[PET-MAD-S 1.6 (machine-learned potential)] CaLaLiIn (P4/nmm, No. 129): cell volume per atom = 29.0 Å3/atom
[hybrid DFT (HSE06)] Co₄V₂Si₃Ge (Amm2, No. 38): computed energy gap = 0.00 eV
[DFT (r2SCAN)] NbAu2 (P6/mmm): cell volume per atom = 17.2 Å3/atom; vs observed: volume 16.89 Å³/atom (diffraction)
[DFT-LDA] ZrTaSTe₃ (P3m1, No. 156), +1.5% biaxial strain in the (0001) plane: electronic DOS in a window of about ±0.2 eV centered on the Fermi energy = 0.686 states/eV per atom
[HSE03] iron antimonate (FeSbO₄) (I4₁md, No. 109), +2.4% biaxial strain in the (001) plane: computed energy gap = 2.60 eV
[DFT (r2SCAN)] MnFe₃Co₃Pt (Pmm2, No. 25), +2.4% biaxial strain in the (010) plane: electronic DOS in a window of about ±0.2 eV centered on the Fermi energy = 0.586 states/eV per atom, DOS spin polarization near EF = -54.51 %, highest spin moment of any atom = 3.471 μB, energy relative to the unstrained structure = 15.50 meV/atom, mean in-plane stress σ∥ (positive = tensile) = 7.610 GPa
[PET-OMat-S (machine-learned potential)] V₃Mn₂Al (P4/mmm, No. 123) (remark: without LO-TO splitting): highest Γ-point phonon frequency = 342 1/cm
[DFT (PBEsol)] CaLaPd₂As₂ (P-3m1, No. 164): density = 7.055 g/cc, average nearest-neighbor distance = 2.699 Å, lattice constant a = 4.279 Å, lattice constant c = 8.042 Å, average distance from the Ca site to its 12 nearest neighbors = 3.168 Å
[DFT-LDA] C₆H₈N₂O₃ (C2/c, No. 15), at 1.5 GPa: computed energy gap = 3.05 eV
[DFT (r2SCAN)] Ag₂CdSiTe₄ (Ama2, No. 40): ΔHf = -0.12 eV atom⁻¹
[DFT (PBEsol)] NiPtAgCuRu4 (Pmm2): electronic DOS in a window of about ±0.2 eV centered on the Fermi energy = 1.548 states/eV per atom
[DFT (PBEsol)] Sn2BiScSe2S3 (Cm): onset of the high-absorption region (α ≥ 10/μm) = 1.056 eV, optical reflectivity at a wavelength of 589 nm = 48.86 %, refractive index at 589 nm = 4.376, extinction coefficient κ (λ = 589 nm) = 2.308, refractive index at 193 nm = 1.016, extinction coefficient κ (λ = 193 nm) = 1.769
[DFT (PBEsol)] KRuBi₂O₆ (R3, No. 146), -3.6% biaxial strain in the (0001) plane, other dimensions held: optical reflectivity at a wavelength of 589 nm = 17.15 %, refractive index at 589 nm = 2.053, extinction coefficient κ (λ = 589 nm) = 0.769, refractive index at 193 nm = 2.007, extinction coefficient κ (λ = 193 nm) = 1.624
[DFT-LDA] PtNb₂S₆ (C2/m, No. 12) (remark: doubtful: it includes the strain energy of another functional's geometry): ΔHf = -1.00 eV atom⁻¹
[DFT (r2SCAN)] Nb2Fe3Mo (R-3m): density = 9.132 g/cc, average nearest-neighbor distance = 2.528 Å, lattice constant a = 4.956 Å, lattice constant c = 11.53 Å, average distance from the Fe site to its 6 nearest neighbors = 2.450 Å
[PET-OMat-S (machine-learned potential)] ReMoP2 (P63/mmc): B0 = 230 GPa
[PBEsol+DMFT] CrBi₄Te₇ (C2/m, No. 12), +1.6% biaxial strain in the (010) plane, other dimensions held: largest paramagnetic-state d-shell local moment at long times = 4.046 μB, highest instantaneous on-site magnetic moment of the d electrons = 4.162 μB
[mBJ] MgCd2Zn3Te6 (Cm): computed direct band gap = 2.071 eV
[PBEsol+DMFT] C₁₆H₂₈CuN₂O₂ (C2/c, No. 15), -0.75% biaxial strain in the (100) plane: largest paramagnetic-state d-shell local moment at long times = 0.815 μB, highest instantaneous on-site magnetic moment of the d electrons = 0.924 μB
[MACE-MPA-0 (machine-learned potential)] Ba3CrN3 (Cmcm): cell volume per atom = 21.9 Å3/atom
[DFT (r2SCAN)] V₂NbCo₃ (P4/mmm, No. 123) (remark: doubtful: it relaxed to a cell whose proportions differ from the given one's by over 8%; without LO-TO splitting): highest Γ-point phonon frequency = 297 1/cm
[DFT (r2SCAN)] Cd₃Be₂Se₅ (Imm2, No. 44): computed energy gap = 1.73 eV
[hybrid DFT (HSE06)] vanadyl phosphate (VPO₅) (P4₂/mbc, No. 135), -1% uniaxial strain along [001]: computed energy gap = 3.43 eV
[PET-OMAD-S (machine-learned potential)] Cd₆Hg₂Se₅Te₃ (P3m1, No. 156): cell volume per atom = 30.5 Å3/atom